{"compound": "bismuth gallium iron oxide BiGa2FeO6", "space_group": "No. 146", "method": "GGA-PBEsol", "remark": "not the ground state", "incompressibility [GPa]": 164}
{"compound": "Cd3Zn2Se2Te3", "space_group": "Imm2", "method": "AM05", "calculated E_gap [eV]": 0.66}
{"compound": "1T-PdSe2", "system": "initially octahedrally coordinated, 1T", "method": "HSE06+D3(BJ)", "calculated E_gap [eV]": 0.00, "lab value": "PdSe2 (layered pentagonal, Pbca): band gap 0.49 eV (300 K, photoconductor spectral response)"}
{"compound": "zincblende SiC", "system": "+2% isotropic strain within the (111) plane", "method": "GGA-PBEsol", "remark": "without LO-TO splitting", "highest phonon wavenumber at q = 0 (without LO–TO splitting) [1/cm]": 778, "lab value": "unstrained SiC (3C (zinc blende), F-43m): highest zone-centre phonon 797.5 cm⁻¹ (292 K, FTIR reflectance)"}
{"compound": "Li-Mg-Co-Pb compound LiMgCoPb", "space_group": "No. 216", "method": "PBEsol+DMFT", "largest local d moment surviving at long times in the paramagnet [μB]": 0.373, "maximum short-time (τ = 0) d-shell moment [μB]": 1.363, "quasiparticle mass renormalisation": 1.595}
{"compound": "Pt-Pb compound Pt2Pb5", "space_group": "No. 166", "method": "GGA-PBEsol", "average DOS within approximately ±0.2 eV of the Fermi level [states/eV per atom]": 0.499, "Hill-averaged shear modulus GH [GPa]": 17.28, "VRH Young's modulus [GPa]": 47.90, "elastic constant C11 [GPa]": 95.41, "elastic constant C12 [GPa]": 59.56, "elastic constant C13 [GPa]": 61.06}
{"compound": "BaSrSTe", "space_group": "R3m", "method": "RPA@r²SCAN", "ΔEf [eV/atom]": -2.24}
{"compound": "KRbMnF5", "space_group": "Pmmm", "method": "r²SCAN", "calculated E_gap [eV]": 0.53}
{"compound": "C2N4O4S3", "space_group": "No. 15", "method": "rVV10", "CBM effective mass [m_0]": 2.88}
{"compound": "Mo2NbSe4Te2", "space_group": "No. 156", "method": "r²SCAN+rVV10", "ΔEf [eV/atom]": -0.65}
{"compound": "PbHg2S3", "space_group": "Cc", "method": "GGA-PBEsol", "calculated minimum direct band gap [eV]": 1.307}
{"compound": "CdPb4Se2Te3", "space_group": "No. 160", "method": "GAM", "remark": "doubtful", "CBM effective mass [m_0]": 0.25}
{"compound": "Ir-Ru compound IrRu", "space_group": "No. 164", "method": "r²SCAN+SOC", "atomic volume [Å^3/atom]": 13.9}
{"compound": "Hf-Nb-Sn compound Hf2NbSn", "space_group": "No. 63", "method": "PET-OMat-S (machine-learned potential)", "remark": "without LO-TO splitting", "highest phonon wavenumber at q = 0 (without LO–TO splitting) [1/cm]": 187}
{"compound": "Mo2V4Zr2Si3Ge", "space_group": "No. 5", "system": "in the Zr2Ta4Mo2Si3Ge lattice", "method": "r²SCAN", "average DOS within approximately ±0.4 eV of the Fermi level [states/eV per atom]": 0.915}
{"compound": "RbBrF6", "space_group": "No. 166", "system": "in the CsBrF6 lattice", "method": "GGA-PBEsol", "⟨dNN⟩ [Å]": 2.058}
{"compound": "SbB4N5", "space_group": "I-4", "method": "HSE", "calculated minimum direct band gap [eV]": 1.223, "hole eff. mass (directional harmonic avg.) [m_0]": 1.149}
{"compound": "tungsten oxide WO3", "space_group": "No. 113", "method": "GGA-PBEsol", "atomic volume [Å^3/atom]": 14.0, "lab value": "WO3 (P21/c): volume 13.22 Å³/atom (diffraction)"}
{"compound": "calcium cobalt antimonide CaCoSb2", "space_group": "No. 129", "system": "under 6 GPa pressure", "method": "r²SCAN", "magnetization M [Bohr magnetons per atom]": 0.21}
{"compound": "L21 InPd2Mn", "system": "+3% isotropic strain within the (001) plane", "method": "DFT-LDA", "atomic volume [Å^3/atom]": 15.1}
{"compound": "Hf3Pt2NiGe3", "space_group": "P3m1", "method": "PET-OMat-S+D3(BJ) (machine-learned potential)", "elastic constant C44 [GPa]": 64.05, "Poisson's ratio from the Hill-averaged bulk and shear moduli": 0.310, "longitudinal sound velocity vl (polycrystalline) [km/s]": 4.441, "polycrystalline shear wave velocity [km/s]": 2.332, "ΘD (elastic) [K]": 295.3}
{"compound": "FePt2Pd6", "space_group": "C2/m", "system": "+1.5% shear strain between [001] and [010]", "method": "PET-OMat-S (machine-learned potential)", "strain-induced change in total energy [meV/atom]": 0.893, "shear component of the stress tensor [GPa]": 1.268}
{"compound": "chalcopyrite InLiTe2", "space_group": "No. 122", "method": "r²SCAN", "ΔEf [eV/atom]": -0.78}
{"compound": "Mn-Pd compound MnPd", "space_group": "No. 123", "system": "under 3 GPa pressure", "method": "WC", "remark": "not the ground state", "magnetization M [Bohr magnetons per atom]": 2.18}